compound & space group & case & theory & remark & result & expt. \\
\hline
A15 IrV$_3$ & Pm$\bar{3}$n, no. 223 & - & optB86b-vdW & - & cell volume per atom 13 Å^3/atom & volume = 13.70 Å³/atom (diffraction) \\
tiemannite (HgSe) & - & - & rev-vdW-DF2 & - & a-axis lattice constant 6.212 Å & a = 6.085 Å \\
CaB$_3$O$_3$(OH)$_5$·4H$_2$O & P2$_1$/c, no. 14 & - & r2SCAN & - & cell volume per atom 8 Å^3/atom & - \\
CaSiN2 & Pbca & - & vdW-DF-cx & - & a-axis lattice constant 5.102 Å; cell length b 10.158 Å; c-axis length 14.848 Å & a = 5.123, b = 10.207, c = 14.823 Å (150 K, X-ray diffraction, on the paper's own axes) \\
BaMgF4 & Cmc21 & - & B3LYP & - & C$_{33}$ 97.9 GPa; C$_{44}$ 21.4 GPa; C$_{66}$ 29.9 GPa & - \\
barium manganese phosphide (BaMn$_2$P$_2$) & I4/mmm, no. 139 & - & r2SCAN+rVV10 & - & formation enthalpy -1.1 eV/atom & - \\
spherocobaltite (CoCO$_3$) & - & - & AM05 & - & isotropic shear modulus 60.8 GPa; orientation-averaged Young's modulus 158 GPa; isotropic Poisson's ratio 0.299; C$_{11}$ 263 GPa; C$_{12}$ 112 GPa; C$_{13}$ 84.0 GPa & - \\
Ni$_2$YB$_2$C & I4/mmm, no. 139 & - & B3LYP & - & C$_{33}$ 236 GPa; C$_{44}$ 63.9 GPa; C$_{66}$ 108 GPa & C33 = 256.1 GPa (77 K, ultrasonic phase method), C44 = 64.4 GPa (single crystal, 300 K, resonant ultrasound spectroscopy), C66 = 140 GPa (77 K, ultrasonic phase method) \\
iridium germanide (IrGe) & Pnma, no. 62 & - & HSE06 & - & a-axis lattice constant 5.601 Å; cell length b 3.468 Å; c-axis length 6.336 Å & a = 5.611, b = 3.49, c = 6.281 Å (diffraction, on the paper's own axes) \\
scheelite-type NaIO$_4$ & - & - & revPBE & of the electrons alone, at long wavelengths & refractive index n 1.67; optical birefringence 0.0446 & refractive index = 1.743 (powder, at 589 nm, along c, grain immersion in white light) \\
Tl2TeI6 & P21/c & on the r2SCAN+rVV10 structure & r2SCANh & - & theoretical minimum direct energy gap 2.24 eV & optical gap = 1.47 eV (optical) \\
InPS4 & I-4 & - & BEEF-vdW & - & theoretical minimum direct energy gap 2.47 eV & band gap = 3.44 eV \\
sphalerite-type CuF & - & - & revTPSS & - & theoretical energy gap 0.0 eV & - \\
C15 Pt$_2$Tm & - & - & B3LYP & - & a-axis lattice constant 7.698 Å & a = 7.556 Å (diffraction) \\
spinel CoCr2O4 & Fd-3m & - & BLYP & - & spin magnetic moment of Co 2.25 Bohr magnetons; spin magnetic moment of Cr 2.37 Bohr magnetons & - \\
iseite (Mo$_3$Mn$_2$O$_8$) & - & - & LAK & - & cell volume per atom 12 Å^3/atom & volume = 11.50 Å³/atom (diffraction) \\
SmAlO3 & Pnma & - & r2SCAN0 & - & cell volume per atom 10 Å^3/atom & volume = 10.46 Å³/atom (diffraction) \\
Ca$_4$GdO$_{10}$B$_3$ & Cm, no. 8 & - & RPBE & - & cell volume per atom 13 Å^3/atom & volume = 12.49 Å³/atom (diffraction) \\
YbKSiS$_4$ & P2$_1$, no. 4 & - & PBEsol & - & formation enthalpy -1.3 eV/atom & - \\
NaClO$_3$ & P2$_1$3, no. 198 & - & LDA & - & isotropic shear modulus 18.0 GPa; orientation-averaged Young's modulus 46.7 GPa; isotropic Poisson's ratio 0.293; C$_{11}$ 70.4 GPa; C$_{12}$ 21.3 GPa; C$_{13}$ 21.3 GPa & shear modulus = 13.56 GPa (cubic, 298 K, Hill average of single-crystal constants, resonance), Poisson's ratio = 0.271 (cubic, 298 K, Hill average of single-crystal constants, ultrasonic pulse), C11 = 49.9 GPa (single crystal, 293 K, ultrasonic), C12 = 14.2 GPa (cubic, single crystal, 298 K) \\
beta-Na2S2 & P63/mmc & - & r2SCAN & - & crystal cohesive energy 3.02 eV/atom & - \\
calcite-type FeBO$_3$ & R$\bar{3}$c, no. 167 & - & PBE & - & cell volume per atom 9 Å^3/atom & volume = 8.95 Å³/atom (diffraction) \\
MnCoNiLi$_3$O$_6$ & C2, no. 5 & - & RPBE & without LO-TO splitting & highest-frequency Γ mode without LO–TO splitting 551 1/cm & - \\
scheelite-type CaMoO4 & I41/a & - & HSEsol & - & cell volume per atom 13 Å^3/atom & volume = 12.99 Å³/atom (298 K, diffraction) \\